Formula; Symmetry; System; experiment; Method; Remark; Result
Ag3 Br4 Cl4 Cu1; C2/m, no. 12; -; -; rVV10; -; "ρ_calc 4.530 g cm⁻³; mean nearest-neighbor separation 2.489 angstrom; a 13.73 angstrom; unit cell dimension c 7.280 angstrom; β (conventional cell) 121.3 deg"
Ba1 Ca1 F1 Sb1; P4/nmm, no. 129; -; -; DFT-PBEsol; -; theoretical lowest direct bandgap 1.237 eV
HfNi6Sb; P4/mmm; -; -; r2SCAN+SOC; -; electronic density of states near the Fermi level (within about 0.2 eV) 0.467 states/eV per atom
cubic Mg2Si; -; biaxially strained by -1.5% in the (110) plane; -; DFT-PBEsol; -; "E(ε) − E(0) 4.075 meV atom⁻¹; average in-plane stress (tensile positive) -2.111 GPa"
As1 La1 Rh1; I41md, no. 109; biaxially strained by -2.25% in the (001) plane; -; PBEsol+DMFT; -; theoretical band gap 0.00 eV
Au1 Cd1 Ni1 Sr1; R3m, no. 160; -; -; DFT-HSE06; -; theoretical band gap 0.00 eV
TaZn5; P-62m; -; -; DFT-r2SCAN; -; "ρ_calc 9.632 g cm⁻³; mean nearest-neighbor separation 2.584 angstrom; a 5.004 angstrom; unit cell dimension c 4.038 angstrom; mean bond length between the Zn site and its 12 nearest neighbours 2.751 angstrom"
Hg1 Rb2 Se1; Fm-3m, no. 225; -; -; M06-SX; -; theoretical band gap 2.73 eV
Cu1 Pt4 Ta3; Pmmm, no. 47; -; -; PET-MAD-S 1.6 (machine-learned potential); -; softest optical mode frequency at q = 0 (negative if unstable) 62.29 cm^-1
Ti3B2; P4/mbm; -; -; MS1; -; enthalpy of formation -0.56 eV atom⁻¹
Al2 O4 Pb1; P6322, no. 182; -; -; DFT-HSE06; without LO-TO splitting; ω_max(Γ) 1007 cm^-1
K3RbGe2As4; Cm; -; -; DFT-HSE06; -; "average distance d_avg from Rb to the 10 nearest atoms 3.664 angstrom; average distance d_avg from K to the 10 nearest atoms 3.635 angstrom"
1T-HfS2; -; [11-20] axis strained by -4.5%, remaining dimensions unchanged; -; rev-vdW-DF2; -; theoretical lowest direct bandgap 1.315 eV
CdHgS2; P-4m2; -; -; DFT-HSE06; doubtful: it includes the strain energy of another functional's geometry; ΔH_mix relative to CdS (F-43m) and HgS (F-43m) 0.617 meV atom⁻¹
FeSi-type PtAl; -; [110]–[001] shear strain: +2.25%; unstrained PtAl (P213): band gap 0 eV (a metal, no gap); DFT-HSE06; -; theoretical band gap 0.00 eV
ordered Ba0.25Ca0.75O; P4/mmm, no. 123; -; -; CAM-B3LYP+SOC; -; softest optical mode frequency at q = 0 (negative if unstable) -165.9 cm^-1
2H-WSe2; -; under an applied pressure of 0.5 GPa; WSe2 (layer-type, P63/mmc) at ambient pressure: band gap 1.2 eV; DD-RSH-CAM; -; theoretical band gap 1.40 eV
Al3 Pt1; P-3m1, no. 164; in the unit cell of CuAl3; -; DFT-r2SCAN; -; "basal-plane ρ_e-ph at 300 K 8.092 μΩ cm; ρ_c (phonon-limited, 300 K) 5.854 μΩ cm; electron-phonon mass enhancement parameter λ 0.433; 300 K electron mean free path 13.08 nm"
Co2 La1 Si2 Zr1; P-3m1, no. 164; biaxially strained by -3% in the (0001) plane; -; DFT-HSE06; -; softest optical mode frequency at q = 0 (negative if unstable) 74.17 cm^-1
Al1 La1 Si2; P-3m1, no. 164; -; -; MS2; -; electronic density of states near the Fermi level (within about 0.2 eV) 0.281 states/eV per atom
Ga1 O3 Sn1; P-31m, no. 162; -; -; DFT-r2SCAN; -; "ρ_calc 5.344 g cm⁻³; mean nearest-neighbor separation 1.956 angstrom; a 5.261 angstrom; unit cell dimension c 6.130 angstrom; mean bond length between the Sn site and its 6 nearest neighbours 2.065 angstrom"
N1 Zr1; P-62m, no. 189; in the unit cell of ZrO; -; TM; -; electronic density of states near the Fermi level (within about 0.2 eV) 0.505 states/eV per atom
La1 O1 P1 Zn1; R-3m, no. 166; -; -; DFT-PBEsol; -; "directionally averaged hole effective mass (harmonic mean) 0.414 m₀; VRH shear modulus G 53.10 GPa; modulus of elasticity (Hill average) 135.6 GPa; elastic tensor component C11 184.8 GPa; elastic tensor component C12 72.33 GPa"
Ba2Bi2O2Te3; C2/m; -; -; HSE12s; -; highest Gamma-point phonon wavenumber of the calculated cell 534.7 cm^-1
Co3 Ga4 Mn1; P4/mmm, no. 123; -; -; DFT-HSE06; doubtful; softest optical mode frequency at q = 0 (negative if unstable) 67.28 cm^-1
Ag1 F6 Ga1 Sn1; P3, no. 143; biaxially strained by +1.5% in the (0001) plane; -; SevenNet-l3i5 (machine-learned potential); -; "E(ε) − E(0) 1.547 meV atom⁻¹; average in-plane stress (tensile positive) 1.057 GPa"
infinite-layer SrCuO2; P4/mmm; +2.4% uniaxial strain along [110]; -; DFT-PBEsol; -; "electron-phonon mass enhancement parameter λ 0.155; 300 K electron mean free path 18.33 nm"
As1 Cu1 Mn1; P4/nmm, no. 129; -; -; DFT-r2SCAN; "not the ground state; doubtful: it relaxed to a cell whose proportions differ from the given one's by over 8%"; average volume per atom 15.3 A^3/atom
Rb2 Se2 Zn1; Ibam, no. 72; -; -; MACE-MPA-0+D3(BJ) (machine-learned potential); -; enthalpy of formation -1.06 eV atom⁻¹
TaAu; P4/nmm; -; -; DFT-HSE06; without LO-TO splitting; ω_max(Γ) 146 cm^-1
ordered Ge0.75Si0.25O2; Immm, no. 71; -; -; r2SCAN+rVV10; -; theoretical lowest direct bandgap 3.295 eV
In1 N3 Sc1 Y1; P3m1, no. 156; -; -; DFT-r2SCAN; doubtful; directionally averaged hole effective mass (harmonic mean) 0.435 m₀